rhombohedral Ba2KO6Br (R-3, #148) by MACE-MPA-0 (machine-learned potential) (remark: doubtful; without LO-TO splitting) => top zone-centre optical mode 630 cm^-1
tetragonal KLuTe4 (potassium lutetium telluride) (P4/nbm, #125) by DFT-r2SCAN => bulk modulus B 30 GPa
monoclinic B4SbAsP2 (Pm, #6) by DFT-HSE06 => theoretical bandgap 0.94 eV
hexagonal intermetallic LuIrAl (P-62m, #189), -2.4% biaxial strain in the (0001) plane by PET-OMAD-S (machine-learned potential) (remark: without LO-TO splitting) => top zone-centre optical mode 381 cm^-1
monoclinic In4SeS4 (C2/m, #12) by PET-MAD-S 1.6 (machine-learned potential) => lowest zone-centre optic mode frequency (negative when imaginary) 61.93 cm^-1
hexagonal W2MoSe6 (tungsten molybdenum selenide) (P-6m2, #187), at 1.5 GPa by HSE06+D3 => theoretical bandgap 1.43 eV
hexagonal Mn2Co3Si (manganese cobalt silicide) (P63/mmc, #194) by optB88-vdW (remark: doubtful: it includes the strain energy of another functional's geometry) => formation energy -0.12 eV atom⁻¹
orthorhombic IrPtNiSi3 (iridium platinum nickel silicide) (Pmm2, #25) by DFT-PBEsol => lowest zone-centre optic mode frequency (negative when imaginary) 39.58 cm^-1
tetragonal intermetallic Sc6CuAuAl4 (I4/mmm, #139) by HSEsol => volume 18.6 Å³/atom
HfWSe4 (P2/m) by vdW-DF-cx (remark: doubtful: it includes the strain energy of another functional's geometry) => formation energy -0.76 eV atom⁻¹
CoCu2Al4 (Cmmm) by DFT-r2SCAN => D_calc 5.162 g/cm3, mean distance to the closest neighbouring atom 2.469 angstrom, unit-cell parameter a 5.982 angstrom, length of lattice vector b 7.923 angstrom, c 3.990 angstrom, avg. NN distance at the Co site (12 neighbors) 2.591 angstrom
triclinic ScZr2NbC4 (scandium zirconium niobium carbide) (P-1, #2) by PET-OMAD-S (machine-learned potential) => G_VRH 151.2 GPa, Hill Young's modulus E_H 367.6 GPa, maximum zone-centre phonon frequency ω_max of the modelled cell 699.0 cm^-1, energy per atom referenced to the P2/m atomic arrangement -3.652 meV/atom, isotropic Poisson ratio (VRH) 0.216, polycrystalline longitudinal sound velocity 8.128 km/s
tetragonal intermetallic Ta2Ag9Ni (P4/mmm, #123) by DFT-PBEsol => theoretical bandgap 0.00 eV
cubic intermetallic TiTaMoIr (F-43m, #216) by DFT-PBEsol => D(E) averaged from about 0.2 eV below to about 0.2 eV above E_F 0.301 states/eV per atom, mean Fermi velocity ⟨v_F⟩ 4.133 10⁵ m/s, G_VRH 121.0 GPa, Hill Young's modulus E_H 313.2 GPa, elastic constant C11 462.1 GPa, elastic constant C12 148.4 GPa
monoclinic MgSiAsP (C2, #5), C2 order by DFT-HSE06 => theoretical bandgap 1.83 eV
tetragonal GaAlAs2 (gallium aluminum arsenide) (P-4m2, #115), +5.4% shear strain between [100] and [001] by GW (G0W0@PBE) => theoretical bandgap 1.44 eV
hexagonal intermetallic W3Co2Cu3 (P-62m, #189) by DFT-PBEsol => volume 13.1 Å³/atom
orthorhombic Hf5C4N (Immm, #71) by DFT-PBEsol => lowest zone-centre optic mode frequency (negative when imaginary) 104.4 cm^-1
triclinic intermetallic Ni12AlAgCu2 (P-1, #2), +3% biaxial strain in the (010) plane, other dimensions held by DFT-HSE06 => magnetization M 0.66 μB per atom
hexagonal intermetallic Sc3PtGa5 (P-62m, #189) by DFT-r2SCAN => volume 17.4 Å³/atom
Fe4Ni (I4/m) by EAM (force field) => G_VRH 67.39 GPa, Hill Young's modulus E_H 177.6 GPa, elastic constant C11 257.1 GPa, elastic constant C12 90.06 GPa, elastic constant C13 141.4 GPa, elastic constant C33 200.7 GPa
orthorhombic intermetallic Ti2NbCo8Al (Fmmm, #69), +2% biaxial strain in the (001) plane by DFT-PBEsol => D(E) averaged from about 0.4 eV below to about 0.4 eV above E_F 1.095 states/eV per atom, strain energy 9.251 meV/atom, mean biaxial stress (tension positive) 6.083 GPa
PbGeIn2F10 (C2) by DFT-PBEsol => theoretical minimum direct band gap 3.273 eV
Si4H8N2S2 (C2/c) by r2SCAN+rVV10+SOC => average electron effective mass 1.19 m_e
hexagonal intermetallic Hf6RhPb2 (P-62m, #189) by PBEsol+DMFT => long-time d-shell moment in the paramagnet (maximum over sites) 0.000 μ_B, maximum equal-time d-shell moment 1.253 μ_B, quasiparticle mass enhancement 1/Z 1.005
orthorhombic La2CuO4 (lanthanum copper oxide) (Cmce, #64) by DFT-PBEsol => formation energy -2.69 eV atom⁻¹
trigonal NbSn2Al3Ca3O14 (P321, #150) by MACE-MPA-0 (machine-learned potential) => lowest zone-centre optic mode frequency (negative when imaginary) -57.30 cm^-1
monoclinic KSbCl4 (C2/m, #12) by PBEsol+D3 (remark: doubtful: it relaxed to a cell whose proportions differ from the given one's by over 8%) => formation energy -1.56 eV atom⁻¹
tetragonal Sr2ScRuO6 (strontium scandium ruthenium oxide) (P4/mmm, #123), P4/mmm order with 33% unlike pairs by DFT-r2SCAN => D(E) averaged from about 0.4 eV below to about 0.4 eV above E_F 0.564 states/eV per atom, energy per atom referenced to the Fm-3m atomic arrangement 165.9 meV/atom
rhombohedral CdSe (cadmium(II) selenide) (R3m, #160) by N12 => G_VRH 15.94 GPa, Hill Young's modulus E_H 43.08 GPa, elastic constant C11 73.23 GPa, elastic constant C12 39.14 GPa, elastic constant C13 32.39 GPa [observed: CdSe (P63mc): shear modulus = 15.29 GPa (polycrystal, 295 K, from pulse-echo speeds of sound), Young's modulus = 50 GPa]
C14H14N4O4 (P-1), +3% biaxial strain in the (001) plane by DD-r2SCANH => theoretical bandgap 4.84 eV
triclinic MnC18N5H16O4 (P-1, #2), +1.5% uniaxial strain along [001] by LDA+U (remark: doubtful) => hole eff. mass (directional harmonic avg.) 2.125 m_e